Calculated properties

| compound | symmetry | theory | average volume per atom [Å3/atom] | lab value |
|---|---|---|---|---|
| rhombohedral NaGeP | R3m, rhombohedral | DFT-PBE | 22.5 | - |
| Tl2Se2Br | I4/mmm | r2SCAN+rVV10 | 28.8 | - |
| K3Na2I5 | Immm | r2SCAN+rVV10 | 38.9 | - |
| tetragonal GeSi9 | I-4m2, tetragonal | DFT-HSE06 | 20.4 | - |
| LiBBr4 | Cmcm | rev-vdW-DF2 | 24.7 | - |
| trigonal Bi4SnTe7 | P-3m1, trigonal | rev-vdW-DF2 | 34.4 | - |
| trigonal Sc2TlC | P-3m1, trigonal | DFT-r2SCAN | 18.6 | - |
| orthorhombic CsLi2(NH2)3 | Cmcm, orthorhombic | DFT-r2SCAN | 10.9 | volume 11.04 Å³/atom (diffraction) |
| orthorhombic Ag2Sn | Pnma, orthorhombic | DFT-r2SCAN | 19.8 | - |
| rhombohedral Bi2PoTe2 | R-3m, rhombohedral | r2SCAN+D4 | 36.2 | - |
| trigonal Ag3O | P-31m, trigonal | r2SCAN+rVV10 | 15.0 | volume 15.16 Å³/atom (diffraction) |
| tetragonal CsIrAs | P4/nmm, tetragonal | r2SCAN+rVV10 | 33.1 | - |
| rhombohedral Mg2SbI | R-3m, rhombohedral | r2SCAN+rVV10 | 28.4 | - |
| RbPd2Se3 | P-3m1 | optB86b-vdW | 26.6 | - |
| cubic RbTlZrCl6 | F-43m, cubic | DFT-r2SCAN | 28.9 | - |
| tetragonal RhCd2 | I4/mmm, tetragonal | DFT-r2SCAN | 17.8 | - |